First-principles data

BaCa<sub>2</sub>Mg in P4/mmm, substitutional copper on the magnesium site, sublattice concentration 1/8 | PET-MAD-S 1.6 (machine-learned potential) | substitution energy 0.52 eV
Fe6CoPt in Pmmm, Al substituting for Co, 1 in 4 | r2SCAN meta-GGA | lattice constant a 2.898 Å | lattice constant b 4.139 Å | lattice constant c 8.258 Å | mean distance from the doped site to its 8 nearest neighbours 2.530 Å | change in volume per atom 0.861 %
BaNi2Ge in P63/mmc, (10-10) surface, 10.7 Å film | BEEF-vdW | calculated band gap 0.00 eV
V7Ru in Im-3m | HSE06 hybrid DFT | density of states within about 0.4 eV of the Fermi level 1.030 states/eV per atom
(110) CaMoO<sub>4</sub> surface in I4<sub>1</sub>/amd, 7.8-Å-thick slab | r2SCAN+rVV10 | ionization potential 7.94 eV
CaNi4Sn6 in I-42m, (100) surface, 10.1 Å film | r2SCAN meta-GGA | density of states within about 0.2 eV of the Fermi level 0.562 states/eV per atom
BNb in Fm-3m | r2SCAN meta-GGA | density of states within about 0.4 eV of the Fermi level 0.208 states/eV per atom
(001) C<sub>3</sub>MoTi<sub>3</sub> surface in Cmcm, 4.3-Å-thick slab | r2SCAN+SOC | work function 3.84 eV
PdPt<sub>2</sub> in I4/mmm, neutral platinum-site vacancy, supercell of 27 atoms | r2SCAN meta-GGA | mean outward shift of the defect site's first shell of neighbours -0.058 Å | largest shift of a host atom 0.077 Å
Sr2CuZn2Sb3 in P63/mmc, Mg substituting for Cu, 1 in 6 | r2SCAN meta-GGA | substitution energy 0.46 eV
Ba<sub>2</sub>F<sub>6</sub>Ni in P-3m1 | r2SCAN meta-GGA | bulk modulus 81 GPa
CoF<sub>8</sub>MgZn<sub>2</sub> in P-1 | DFT (PBEsol) | volume 11.4 Å³ per atom
(11-20) CGeSi<sub>6</sub> surface in R3m, 9.2-Å-thick slab | DFT (PBEsol) | density of states within about 0.2 eV of the Fermi level 0.279 states/eV per atom
(110) Ag<sub>2</sub>As<sub>2</sub>Si surface in I-42d, 7.2-Å-thick slab | sX-LDA | calculated smallest direct gap 1.350 eV
InGaSe2 in P3m1, neutral Se vacancy (site 4 of 4), 32-atom cell, from the pure elements | r2SCAN+rVV10 (remark: doubtful: it includes the strain energy of another functional's geometry) | formation energy 3.29 eV
CuIn2AsS2 in I-4m2, (100) surface, 8.1 Å film | HSE06 hybrid DFT | calculated smallest direct gap 0.718 eV
CoEuGe<sub>3</sub> in I4mm | HSE06 hybrid DFT | net magnetic moment 1.34 μB per atom
alpha-Cu<sub>3</sub>O<sub>8</sub>V<sub>2</sub> | HSE06 hybrid DFT | calculated widest gap near the Fermi level 2.798 eV | calculated gap between filled and empty levels 2.798 eV | largest spin moment on one atom 0.747 μB [expt.: band gap 2.18 eV (powder, diffuse reflectance)]
CrAu6In in P4/mmm | PBEsol+DMFT (remark: not the ground state) | largest lasting moment of a d shell in the paramagnet 4.509 μB | largest instantaneous moment of a d shell 4.568 μB
(001) AgCuSb surface in P4/nmm, 12.6-Å-thick slab | WC (remark: doubtful) | density of states within about 0.2 eV of the Fermi level 0.455 states/eV per atom
Cu4Cd2SnSiS2Se6 in Cm | DFT (PBEsol) | volume 22.2 Å³ per atom
PtCuAl4 in C2/m | PET-OMat-S (machine-learned potential) | formation energy -0.54 eV per atom
As<sub>2</sub>GaIn<sub>5</sub>Sb<sub>4</sub> in Cm, substitutional titanium on the indium site (site 2 of 5), sublattice concentration 1/15 | DFT (PBEsol) (remark: doubtful: the moment doesn't fit the electron count, so bands are partly filled on this k-mesh) | net spin moment of the cell 0.833 μB | largest spin moment on one atom 0.679 μB
Au<sub>2</sub>Ge<sub>2</sub>La in I4/mmm | HSE06 hybrid DFT | density of states within about 0.4 eV of the Fermi level 0.228 states/eV per atom